Simulation summary

When Sc5OsZn4 in R-3m is calculated with r²SCAN, the bulk modulus is 96 GPa.

We ran r²SCAN on TbCu4Ga in Cmmm and found that its formation energy is -0.33 eV per atom.

We ran r²SCAN on the (012) surface of NbAl2 in Pnma and found that its work function is 4.25 eV.

In experiments on MgSiAs2 (I-42d), the band gap is 1.83 eV. We ran DD-RSH-CAM with spin-orbit coupling on chalcopyrite MgSiAs2 and found that its calculated band gap is 1.85 eV.

We ran r²SCAN on Ba4Ir3O10 in P2_1/c (remark: the magnetic order is undecided) and found that its largest atomic moment is 0.20 μB, its magnetisation is 0.05 T, its size of the spin polarisation at Fermi level is 94 % and its lead of parallel spins over the best other order is -1 meV per magnetic atom.

We ran r²SCAN+rVV10 on Sb2AsSe2 in C2/m and found that its density is 5.95 g/cm³, its energy above competing phases is -4 meV/atom and its cohesive energy is 3.01 eV/atom.

We ran an independent-particle absorption spectrum (r²SCAN, shifted to HSE06's gap) on YAlN2 in Pna2_1 and found that its calculated height of the onset of absorption above the band gap is 0.57 eV, its birefringence at 589 nm is 0.058 and its refractive index at 589 nm is 2.33.

We ran HSE06 on Mg2ZnN2 in I4/mmm and found that its calculated band gap is 1.33 eV.

When Sr2Bi2O2S3 in C2/m is calculated with r²SCAN+rVV10, the calculated band gap is 1.72 eV.

When Cu2SnTe3 in Imm2 is calculated with HSE06, intrinsic part, bands filled at 300 K, the spin Hall conductivity in HSE06 is 3 ħ/e S/cm and the spin Hall conductivity in HSE06 with the spin along its own flow is 27 ħ/e S/cm.

We ran r²SCAN on Fe5Ni7 in P4/mmm and found that its largest atomic moment is 2.96 μB, its magnetisation is 1.67 T, its size of the spin polarisation at Fermi level is 65 % and its lead of parallel spins over the best other order is 11 meV per magnetic atom.

Measurements on Ta2O3(TeO3)2 (P21/c) find a volume of 14.55 Å³/atom (diffraction). When Ta2O3(TeO3)2 in P21/c is calculated with r²SCAN+rVV10, the volume is 14.5 Å³ per atom.

When MnFe4Ga in P-1 is calculated with r²SCAN, the shear modulus is 67 GPa and the Young's modulus is 172 GPa.

When LuNi4P2 in P42/mnm is calculated with r²SCAN, the formation energy is -0.86 eV per atom.

When Cu2NiTeO6 in I212121 (temperature: 300, grain: 20) is calculated with Boltzmann equation in PET-OMat, on a structure that the potential relaxed and DFT didn't (remark: without scattering by spins), the mean lattice thermal conductivity at 300 K by the Boltzmann equation in a learned potential is 1.32 W/(m K), the lattice thermal conductivity in its best direction at 300 K by the Boltzmann equation in a learned potential is 1.38 W/(m K), the lattice thermal conductivity in its worst direction at 300 K by the Boltzmann equation in a learned potential is 1.28 W/(m K), the ratio of the best direction's lattice thermal conductivity to the worst's at 300 K by the Boltzmann equation in a learned potential is 1.07, the mean lattice thermal conductivity with one isotope of each element at 300 K by the Boltzmann equation in a learned potential is 1.32 W/(m K) and the lattice thermal conductivity along a at 300 K by the Boltzmann equation in a learned potential is 1.28 W/(m K).

We ran r²SCAN on mu-Nb6Co7 in R-3m and found that its shear modulus is 80 GPa and its Young's modulus is 213 GPa.

When CdIn2Te4 (I-4) is measured, the volume is 34.10 Å³/atom (diffraction). When defect chalcopyrite CdIn2Te4 in I-4 is calculated with r²SCAN, the volume is 36.3 Å³ per atom.

When Cu3Ga3SiSe8 in P-4 (temperature: 300, mass of: Se, mass: 127.6) is calculated with Boltzmann equation in r²SCAN, with Se's mass set to 127.6, the share of the lattice thermal conductivity that is tunnelling between modes at 300 K by the Boltzmann equation in r2SCAN, with one element's mass changed is 1.48 %, the share of the heat-carrying phonons' scattering that is by four-phonon collisions at 300 K by the Boltzmann equation in r2SCAN, with one element's mass changed is 11.6 %, the free path beyond which half of the heat is carried at 300 K by the Boltzmann equation in r2SCAN, with one element's mass changed is 150.2 nm, the lattice thermal conductivity along a at 300 K by the Boltzmann equation in r2SCAN, with one element's mass changed is 6.23 W/(m K), the lattice thermal conductivity along b at 300 K by the Boltzmann equation in r2SCAN, with one element's mass changed is 6.23 W/(m K) and the lattice thermal conductivity along c at 300 K by the Boltzmann equation in r2SCAN, with one element's mass changed is 7.19 W/(m K).

When HoFe4B in P6/mmm is calculated with r²SCAN+DMFT at 600 K with a fixed double counting (remark: 4f levels left out), the daylight transmittance of a metal's 10 nm film by DMFT is 22 %, the paramagnet's gap in DMFT's optics is 0.0 eV, the weight of the conductivity under 0.5 eV by DMFT, as a share of the bands' is 86 %, the absorption coefficient at 5000 nm by DMFT is 29.6 per μm, the reflectance at 5000 nm by DMFT is 85 % and the solar absorptance of a flat surface by DMFT is 35.9 %.

When CuCrTeO6 in Pnn2 (temperature: 300) is calculated with Boltzmann equation in r²SCAN+U (remark: without scattering by electrons or spins), the mean lattice thermal conductivity in r2SCAN+U at 300 K is 17.64 W/(m K), the lattice thermal conductivity in its worst direction at 300 K by the Boltzmann equation in r2SCAN+U is 16.24 W/(m K) and the ratio of the best direction's lattice thermal conductivity to the worst's at 300 K by the Boltzmann equation in r2SCAN+U is 1.19.

When Fe5Ni2 in I4/mmm is calculated with r²SCAN, with independent particles, the film's extinction coefficient k at 365 nm is 2.90 and the film's refractive index n at 365 nm is 2.36.

When CsHgTl in C2/m is calculated with Meep, on r²SCAN, the contrast of the mask's dense lines is 96.3 % and the mask's difference in best focus between two pitches is 19.5 nm.

We ran r²SCAN+rVV10 on the (001) surface of KSrCu2Te4 in I4mm and found that its surface energy is 0.46 J/m².

We ran Boltzmann equation in PET-MAD, on a structure that the potential relaxed and DFT didn't on Lu2MgTe4 in Fd-3m (temperature: 300) and found that its share of the lattice thermal conductivity that is tunnelling between modes at 300 K by the Boltzmann equation in a learned potential is 3.42 %, its share of the heat-carrying phonons' scattering that is by four-phonon collisions at 300 K by the Boltzmann equation in a learned potential is 9.1 %, its free path beyond which half of the heat is carried at 300 K by the Boltzmann equation in a learned potential is 114.7 nm, its lattice thermal conductivity along a at 300 K by the Boltzmann equation in a learned potential is 3.66 W/(m K), its lattice thermal conductivity along b at 300 K by the Boltzmann equation in a learned potential is 3.66 W/(m K) and its lattice thermal conductivity along c at 300 K by the Boltzmann equation in a learned potential is 3.66 W/(m K).

We ran r²SCAN on Sr2Fe(CN)2 in Ibam and found that its magnetic moment is 0.00 μB per atom.

We ran r²SCAN+U on NiAs2O4 in P4_2/mbc (remark: without LO-TO splitting) and found that its highest zone-center phonon is 826 cm⁻¹.

When MoCr4 in I4/m is calculated with r²SCAN, the volume is 13.5 Å³ per atom.

When CaBeO2 in P2_12_12_1 is calculated with HSE06, the calculated least direct gap is 7.18 eV.

When Nb2CuSi2 in Immm is calculated with r²SCAN+rVV10, the formation energy is -0.57 eV per atom.

We ran r²SCAN on Mg2RhAg in P4/mmm and found that its calculated band gap is 0.00 eV.

When K6PbSe4 in P6_3mc is calculated with r²SCAN+rVV10, the lowest optical vibration at Γ is 35 cm⁻¹ and the top vibration frequency is 188 cm⁻¹.

When K2Si4O9 (P-1) is measured, the formation enthalpy is -4315.8 kJ/mol, or -2.982 eV/atom (triclinic, 298 K). When K2Si4O9 in P-1 is calculated with r²SCAN, the formation energy is -2.86 eV per atom.